[GGA-PBE] V2B3 (space group Cmcm), C substituting for B (site 3 of 3), 16.7% C: mean density of states in a window of roughly ±0.4 eV centred on EF = 0.474 states/eV per atom
[GGA-PBE] rhombohedral CdSnSbBi (space group R3m), Al replacing Cd, 25% Al: mean density of states in a window of roughly ±0.4 eV centred on EF = 0.194 states/eV per atom
[TPSS] HgSiN2 (space group R3m), neutral H interstitial, 28-atom cell (remark: doubtful: the average over energy may be far from the value at the Fermi level itself, and can even change the other way): mean density of states in a window of roughly ±0.4 eV centred on EF = 0.111 states/eV per atom
[GGA-PBEsol] A15 Cr3Ge, vanadium replacing Cr, 16.7% V: mean density of states in a window of roughly ±0.4 eV centred on EF = 0.673 states/eV per atom
[r2SCAN+D3(BJ)] monoclinic TiNb2N3 (space group P21/m), vanadium replacing Ti, 1 in 4: mean density of states in a window of roughly ±0.4 eV centred on EF = 0.348 states/eV per atom
[GGA-PBE] rhombohedral TiTaC2 (space group R-3m): mean density of states in a window of roughly ±0.4 eV centred on EF = 0.290 states/eV per atom
[SCAN] monoclinic VMoW2O10 (space group Cm): mean density of states in a window of roughly ±0.4 eV centred on EF = 0.208 states/eV per atom, spin polarization near the Fermi level = 42.99 %, largest local magnetic moment (spin contribution) = 1.286 μB
[r²SCAN] hexagonal MnPdSi (space group P-62m): mean density of states in a window of roughly ±0.4 eV centred on EF = 0.380 states/eV per atom, spin polarization near the Fermi level = -29.73 %, largest local magnetic moment (spin contribution) = 3.680 μB
[DFT-LDA] Ti5SnN6 (space group C2/m): mean density of states in a window of roughly ±0.4 eV centred on EF = 0.454 states/eV per atom
[GGA-PBEsol] tetragonal Li4RhH4 (space group I4/m): mean density of states in a window of roughly ±0.4 eV centred on EF = 0.142 states/eV per atom
[GGA-PBE] pyrochlore Y2Ru2O7: mean density of states in a window of roughly ±0.4 eV centred on EF = 0.648 states/eV per atom, spin polarization near the Fermi level = -16.37 %, largest local magnetic moment (spin contribution) = 0.301 μB [observed: ordered moment = 1.36 μB (cubic pyrochlore, for Ru, neutron powder diffraction)]
[GGA-PBEsol] NaCl-type SnP, Ni replacing P, 1 in 16: mean density of states in a window of roughly ±0.4 eV centred on EF = 0.339 states/eV per atom
[rSCAN] hexagonal TaW3S8 (space group P-6m2): mean density of states in a window of roughly ±0.4 eV centred on EF = 0.167 states/eV per atom
[AM05] monoclinic V2CoNiSi8 (space group C2/m): mean density of states in a window of roughly ±0.4 eV centred on EF = 0.477 states/eV per atom
[DFT-LDA] trigonal TaSnSe4 (space group P-3m1): mean density of states in a window of roughly ±0.4 eV centred on EF = 0.332 states/eV per atom
[GGA-PBE] tetragonal Ba2LaCu3O6 (space group P4/mmm) (remark: doubtful): mean density of states in a window of roughly ±0.4 eV centred on EF = 0.249 states/eV per atom
[r²SCAN] orthorhombic MgCuAl2 (space group Cmcm), Au replacing Cu, 25% Au: mean density of states in a window of roughly ±0.4 eV centred on EF = 0.258 states/eV per atom
[r²SCAN] triclinic Pd2Pt2Al3Ge (space group P1): mean density of states in a window of roughly ±0.4 eV centred on EF = 0.217 states/eV per atom
[MS2] hexagonal Hf2S (space group P63/mmc), Se replacing S, 1 in 8 (remark: doubtful): mean density of states in a window of roughly ±0.4 eV centred on EF = 0.396 states/eV per atom
[GGA-PBEsol] MoReS2Te2 (space group Imm2), Bi substituting for Te (next to 2 Mo and 1 Re), 25% Bi (remark: doubtful: the average over energy may be far from the value at the Fermi level itself, and can even change the other way): mean density of states in a window of roughly ±0.4 eV centred on EF = 0.324 states/eV per atom
[DFT-LDA] C15 ZrCo2 (space group Fd-3m), Nb replacing Zr, 12.5% Nb: mean density of states in a window of roughly ±0.4 eV centred on EF = 1.293 states/eV per atom
[GGA-PBE] Pd4TeS7 (space group R3): mean density of states in a window of roughly ±0.4 eV centred on EF = 0.545 states/eV per atom
[DFT-LDA] rhombohedral PdNi (space group R-3m): mean density of states in a window of roughly ±0.4 eV centred on EF = 1.538 states/eV per atom, spin polarization near the Fermi level = -56.06 %, largest local magnetic moment (spin contribution) = 0.746 μB
[r²SCAN] rhombohedral Ta4NbC5 (space group R-3m), Si replacing C (site 2 of 3), 1 in 20: mean density of states in a window of roughly ±0.4 eV centred on EF = 0.304 states/eV per atom